crystal	symmetry	case	functional	calculated VBM–CBM gap [eV]	observed
tetragonal AuNbTiZr	P4mm	-	AM05	0.00	-
orthorhombic Ir2Ru	Immm	-	HISS+SOC	0.00	-
MgAl2O4 spinel	Fd-3m	-3% biaxial strain in the (110) plane	HSE06	7.37	-
tetragonal Ga2MgN4Pb	I-42m	-	GLLB-SC	1.47	-
orthorhombic P5Ta3	Cmcm	biaxial ε∥ = -1.5%, (010) plane	HISS+SOC	0.00	-
rhombohedral CdHgSe5Zn3	R3m	-	r²SCAN	0.68	-
H2HgF4	C2/m	at 3 GPa	optB88-vdW	2.63	-
trigonal Al2Mg2S3Te2	P-3m1	-	HSE06+D3	3.04	-
orthorhombic InLiO6Si2	C222	-	PBEsol	3.41	-
trigonal HfS3Se7Zr4	P3m1	-	TASK	1.08	-
tetragonal Ru2Ta	I4/mmm	-	HISS+SOC	0.00	-
Sr2Ni2Ru2Si3Ge	C2	+1.5% biaxial strain in the (001) plane	r2SCAN-L	0.00	-
ferroelectric LiO3Ta	-	-	HSE06	5.33	band gap = 4.71 eV (UV absorption edge)
NiAlO3	R-3	-	HSE06	0.00	-
cubic LiNaS	F-43m	-	HSEsol	4.06	-
orthorhombic CrTaW2	Imm2	-	AM05	0.00	-
trigonal CaCs2O2	P-3m1	-	DD-RSH-CAM	3.09	-
3R-TaS2	R3m	-	r2SCAN+rVV10	0.00	-
PtI2Br2	P2/m	-	LDA	0.00	-
rhombohedral Al5Bi4In2P3	R3m	-	vdW-DF3-opt2	0.00	-
BaLaCd2Zn2	P-3m1	on the lattice of BaLaAu2Zn2	HSE06	0.00	-
trigonal GeSi2	P-3m1	biaxial ε∥ = -0.5%, (0001) plane	r2SCANh	1.14	-
tetradymite-type Bi2SeTe2	R-3m	-	GW (G0W0 from r2SCAN)	0.67	band gap = 0.29 eV (maximum of Bi2Te3-Bi2Se3 solid solutions, near this composition)
monoclinic CdI6Sn2	C2/m	uniaxial strain ∥ [100]: +1%	HISS	2.47	-
orthorhombic Cd2O4Si	Pbam	-	LDA	1.11	-
orthorhombic AgAu3Ca4P4	Imm2	-	PBEsol	0.00	-
rhombohedral InLuS2	R3m	-	r2SCAN0	2.18	-
SrMgSb	I4/mmm	at 4 GPa	HSE06	0.00	-
trigonal S7Sc4Sn	P-3m1	-	HSE06	1.48	-
epsilon-InSe	-	under +2.25% shear between [1-100] and [0001]	DD-RSH-CAM	1.50	unstrained InSe (P-6m2): band gap = 1.31 eV (4 K, near-band-edge photoluminescence peak)
cubic Cl6CsV	F-43m	-	EV93	1.16	-
orthorhombic O3SnSr	Imma	-	LC-ωPBE	9.02	O3SnSr (Pnma): band gap = 4.16 eV